Computed values

With vdW-DF-cx, we obtain for a neutral native Te interstitial in WTaSe₃Te (space group #156) (vs. pure elements, 24 atoms/cell) (remark: doubtful: it includes the strain energy of another functional's geometry) a ΔEf of 3.65 eV.

With DFT (PBEsol), we obtain for Al₄AsP₃ (space group #215) an effective mass of electrons of 0.29 m_e.

With r2SCAN meta-GGA, we obtain for the (001) face of HfTa₂Ge₆ (space group #21) (thickness t = 20.5 Å) a surface energy σ of 2.04 J m⁻².

With DFT (PBE), we obtain for orthorhombic perovskite sodium magnesium trifluoride (remark: doubtful: it includes the strain energy of another functional's geometry) a formation enthalpy of -3.33 eV atom⁻¹. In experiments on it, the formation enthalpy is -1702 kJ/mol (powder, 298 K, precipitation calorimetry).

With r2SCAN meta-GGA, we obtain for the (112̄0) face of ZnHgSTe (space group #156) (thickness t = 6.5 Å) a valence band maximum below the vacuum level of 5.84 eV.

Calculations on a W dopant on a Bi site in K₂BiNbO₆ (space group #225) (on 1 of 4 sublattice sites) with DFT (PBE) (remark: doubtful: it includes the strain energy of another functional's geometry) yield a substitution energy of -7.27 eV.

Calculations on the (100) surface of Ti4CN (space group C2/m) (13.4 Å film) with DFT (PBE) yield a calculated VBM–CBM gap of 0.00 eV.

Calculations on the (111) face of Cu3Au-type MnNi₃ (thickness t = 8.2 Å) with DFT (PBE) yield a net spin moment of 1.32 Bohr magnetons per atom.

Calculations on the (110) surface of rock-salt BaO (space group Fm-3m) (7.8 Å film) with rigid-ion Morse (force field) yield a surface energy σ of 1.00 J m⁻².

Calculations on a 2D slab of Zn₂NCl (space group #156) (thickness 1 layer) with PBE+D3(BJ) (remark: doubtful) yield an EA of 3.49 eV.

Calculations on the (110) face of LiAsSe₂ (space group #12) (thickness t = 16.2 Å) with HSE06@PBE (remark: doubtful: the cells may differ in a second way, such as a distortion that only some of them made, so their differences needn't come from the stated change) yield a valence band maximum below the vacuum level of 5.29 eV.

With DFT-LDA, we obtain for Te substituting for S (site 3 of 3) in HfZrS3Se (space group P3m1) (1 in 12) a calculated gap between the highest occupied and lowest unoccupied levels of 0.038 eV.

With DFT (PBEsol), we obtain for the (100) surface of La2Co2O3Se2 (space group I4/mmm) (4.0 Å film) (remark: not the ground state) a surface energy σ of 0.73 J m⁻².

Calculations on HfTiN2 (space group P4/mmm) with DFT (PBEsol) yield a lattice constant a of 3.094 Å and a unit-cell parameter c of 4.366 Å.

Calculations on the (100) face of Pt₂GeSi (space group #31) (thickness t = 3.7 Å) with DFT (PBE) yield a surface energy σ of 0.84 J m⁻².

Calculations on the (112̄0) face of wurtzite gallium monophosphide (thickness t = 5.8 Å) with DFT (PBE) yield an EA of 4.52 eV. As measured, GaP (F-43m) has an electron affinity of 3.7 eV.

With DFT (PBE), we obtain for an In dopant on a Ge site in Sn₂HfGeN₄ (space group #8) (on 1 of 4 sublattice sites) a lattice constant a of 9.617 Å, a b lattice parameter of 5.929 Å, a unit-cell parameter c of 5.402 Å, an average nearest-neighbor distance at the 4-coordinate dopant site of 2.152 Å and a change in cell volume per atom of 2.117 %.

With r2SCAN+rVV10, we obtain for an As dopant on a S site in PdSeS (space group #14) (on 1 of 8 sublattice sites) a substitution energy of 0.15 eV.

With DFT (PBE), we obtain for YCoC2 (space group Amm2) a formation enthalpy of -0.41 eV atom⁻¹.

Calculations on HInO₂ (space group #31) with PBE0@PBE yield a calculated VBM–CBM gap of 4.61 eV. Measurements on it find an optical gap of 3.7 eV (at an unstated temperature, by diffuse reflectance, on a powder).

Calculations on the neutral O vacancy in Zr₃O (space group #167) (O-rich limit, 32-atom supercell) with MACE-MPA-0 (machine-learned potential) yield a ΔEf of 5.91 eV.

Calculations on a 2D slab of In₃Al₂GaS₃Se₃ with r2SCAN meta-GGA yield an average two-dimensional elastic modulus E2D of 67.17 N/m.

Calculations on the (112̄0) face of GaBNP (space group #160) (thickness t = 4.8 Å) with PET-OMAD-S+D3(BJ) (machine-learned potential) yield a surface energy σ of 1.87 J m⁻².

With PBE+D3, we obtain for the (110) face of zinc-blende indium monoantimonide (space group #216) (thickness t = 9.4 Å) an EA of 3.87 eV. Measurements on it find an electron affinity of 4.59 eV (single crystal, (110) face, photoelectric threshold minus gap).